Computed values

According to PBE, w-AlN ((10$\bar{1}$0) plane strained biaxially by -1.6%) (remark: without LO-TO splitting) has a top optical phonon of 727 cm-1. Experimentally, AlN (F-43m) has a highest zone-centre phonon of 646 cm⁻¹ (film, infrared spectroscopic ellipsometry).
At the PBE level, cubic Sc$_6$MgCdC$_2$ (space group Fm$\bar{3}$m, cubic) ((001) plane strained biaxially by +1.5%) shows a density of states within about 0.2 eV of the Fermi level of 1.240 states/eV per atom and a mean in-plane stress, positive in tension of 2.133 GPa.
At the PBE level, trigonal Si$_3$Ge$_2$Sn (space group P3m1, trigonal) (uniaxial ε_[1$\bar{1}$00] = +2%, ε$_⊥$ = 0) shows a density of states within about 0.2 eV of the Fermi level of 0.058 states/eV per atom, an energy relative to the unstrained cell of 3.390 meV/atom and a uniaxial stress, positive in tension of 2.403 GPa.
According to PBEsol, orthorhombic In$_3$GaN$_3$As (space group Amm2, orthorhombic) (+3% [001]/[100] shear strain) has an energy relative to the unstrained cell of 2.567 meV/atom and a shear stress of 1.612 GPa.